Ge3SSeTe in No. 156 by PBEsol → incompressibility 48 GPa
ordered CdSe0.5Te0.5 in No. 160 by PBEsol → incompressibility 46 GPa
ordered Sr0.5Ca0.5SnO3 in No. 225 by MACE-MPA-0 (machine-learned potential) → incompressibility 146 GPa
w-aluminium nitride, in the unit cell of GaN by PBEsol → incompressibility 144 GPa; vs experiment: unstrained AlN (wurtzite, P63mc): bulk modulus 209 GPa (ultrasonics)
Ca2Cl3Br in P-6m2 by PBE → incompressibility 24 GPa
hexagonal tungstia in No. 191 by r2SCAN → incompressibility 194 GPa; vs experiment: WO3 (P21/c): bulk modulus 27 GPa
TiTa7 intermetallic in No. 10 by EAM (force field) → incompressibility 177 GPa
elpasolite Rb2NaYF6 by PET-MAD-S 1.6+D3(BJ) (machine-learned potential) → incompressibility 42 GPa
NbTaCSi in No. 160 by SevenNet-l3i5 (machine-learned potential) → incompressibility 179 GPa
ordered GaP0.25As0.75 in No. 38, in the unit cell of In4PAs3 by PBEsol → incompressibility 20 GPa
RuSe2 in P63/mmc by PBE+D3(BJ) → incompressibility 55 GPa
lithium cobalt titanium oxide (Li2CoTiO4) in No. 2 by rigid-ion Morse (force field) → incompressibility 132 GPa
titanium monoarsenide in No. 225 by LDA → incompressibility 137 GPa
GeSiO4 in Cmmm by MACE-MPA-0 (machine-learned potential) → incompressibility 246 GPa
lutetium orthotantalate in No. 65 by SevenNet-0 (machine-learned potential) → incompressibility 177 GPa
hafnium germanate in No. 31 by MACE-MPA-0+D3(BJ) (machine-learned potential) → incompressibility 205 GPa; vs experiment: HfGeO4 (I41/a): bulk modulus 242 GPa (high-pressure angle-dispersive powder X-ray diffraction)
Sn2CGe in No. 115 by optB88-vdW → incompressibility 62 GPa
Ba2AlNbO6 in Fm-3m by RPBE → incompressibility 147 GPa
TlGaPAs in No. 25 by PET-OMat-S (machine-learned potential) → incompressibility 53 GPa
ordered In0.2Ga0.8P in No. 160 by GFN1-xTB (tight binding) → incompressibility 71 GPa
CSi9 in No. 160 by PET-OMat-S (machine-learned potential) → incompressibility 93 GPa
ZrFeBC in No. 99 by MACE-MPA-0 (machine-learned potential) → incompressibility 194 GPa
scandium orthoaluminate in No. 12 by MACE-MPA-0 (machine-learned potential) → incompressibility 160 GPa; vs experiment: ScAlO3 (orthorhombic perovskite, Pnma): bulk modulus 218 GPa (298 K)
zinc-blende cadmium(II) telluride by PBE → incompressibility 36 GPa; vs experiment: bulk modulus 43.7 GPa